orthorhombic perovskite MgTiO3 in Pnma by PET-OMat-S (machine-learned potential) => volume 10.1 Å³/atom; vs measured: MgTiO3 (R-3): volume 10.25 Å³/atom (diffraction)
orthorhombic B$_{8}$CrFe in Pmn2$_{1}$, at 8 GPa by DFT-r2SCAN => volume 7.0 Å³/atom
trigonal ordered Sn$_{0.5}$Ge$_{0.5}$Pb$_{2}$ in P-3m1, at 2 GPa by DFT-PBEsol => volume 34.9 Å³/atom
trigonal STaTe$_{3}$Zr in P3m1, +1.5% biaxial strain in the (0001) plane by SCAN+rVV10 => volume 27.0 Å³/atom
trigonal OZr$_{2}$ in P-3m1 by WC => volume 15.7 Å³/atom
tetragonal AlCoCu in I4mm, +0.75% uniaxial strain along [100] by DFT-r2SCAN => volume 11.6 Å³/atom
delafossite CuO$_{2}$Y in R-3m, +3% biaxial strain in the (0001) plane by PET-OMAD-S+D3(BJ) (machine-learned potential) => volume 15.4 Å³/atom
cubic Al$_{12}$Fe in Im-3 by DFT-PBEsol => volume 15.7 Å³/atom
LaPdSn2 in Pnma by DFT-PBEsol => volume 23.7 Å³/atom
zinc-blende TaN in F-43m by DFT-PBEsol => volume 13.1 Å³/atom; vs measured: TaN (P6/mmm): volume 11.28 Å³/atom (diffraction)
tetragonal zirconium germanate (ZrGeO$_{4}$) in I4$_{1}$/a, -1.5% biaxial strain in the (001) plane by DFT-r2SCAN => volume 10.3 Å³/atom; vs measured: unstrained ZrGeO4 (I41/a): volume 10.41 Å³/atom (diffraction)
tetragonal Ag$_{5}$Au$_{4}$ in I4/mmm by EAM (force field) => volume 16.9 Å³/atom
rhombohedral mercury sulfide (HgS) in R3m by PET-MAD-S 1.6 (machine-learned potential) => volume 26.2 Å³/atom; vs measured: HgS (F-43m): volume 25.05 Å³/atom (diffraction)
SrRuO3 in P63mc, at 5 GPa by MACE-MPA-0 (machine-learned potential) => volume 13.1 Å³/atom; vs measured: SrRuO3 (Pnma) at ambient pressure: volume 12.08 Å³/atom (diffraction)
tetragonal CuSbSn in I4mm by r²SCAN+D3(BJ) => volume 21.6 Å³/atom
monoclinic ClCoF in P2$_{1}$/m, spins parallel by DFT (LDA) => volume 14.1 Å³/atom
kotulskite (PdTe) in P63/mmc by rVV10 => volume 22.7 Å³/atom; vs measured: volume 21.17 Å³/atom (diffraction)
orthorhombic NiSiV in Pnma by MACE-MPA-0 (machine-learned potential) => volume 12.2 Å³/atom
C8H6S2 in P21/c, -1.5% uniaxial strain along [001] by HSE06+D3 => volume 11.9 Å³/atom; vs measured: unstrained C8H6S2 (P21/c): volume 11.96 Å³/atom (173 K, diffraction)
tetragonal Cr$_{5}$FeMo$_{4}$ in P4/mmm by DFT-r2SCAN (remark: doubtful) => volume 13.3 Å³/atom
hexagonal MnMoP$_{2}$ in P6$_{3}$/mmc by DFT-r2SCAN => volume 13.8 Å³/atom
tetragonal F$_{6}$MgV in I4/mmm by CHGNet 0.3.0 (machine-learned potential) => volume 14.5 Å³/atom
CuGeSiP3 in Cm by DFT-r2SCAN => volume 18.5 Å³/atom
monoclinic Al$_{2}$Mn$_{7}$O$_{6}$ in C2/m by PET-OMat-S (machine-learned potential) => volume 14.6 Å³/atom
CoCu in P-3m1, at 15 GPa by DFT (LDA) => volume 9.9 Å³/atom
monoclinic HfS$_{6}$Ti$_{2}$ in C2/m by rev-vdW-DF2 => volume 19.9 Å³/atom
Ti2Ta2Nb2C3 in C2/m, +1.5% biaxial strain in the (001) plane by DFT-r2SCAN => volume 14.0 Å³/atom
In2AsP in P4/nmm by DFT-r2SCAN => volume 21.9 Å³/atom
monoclinic CaO$_{5}$Si$_{2}$ by PBEsol+D3 => volume 10.0 Å³/atom; vs measured: volume 10.00 Å³/atom (diffraction)
tetragonal Cu$_{4}$MoPt$_{5}$ in P4/mmm by DFT-r2SCAN => volume 13.8 Å³/atom
AlGaP2Te4Se4 in P1, -0.5% uniaxial strain along [100] by DFT-r2SCAN => volume 30.5 Å³/atom
orthorhombic AgAl$_{4}$CuNiPt in Pmm2 by EAM (force field) => volume 14.9 Å³/atom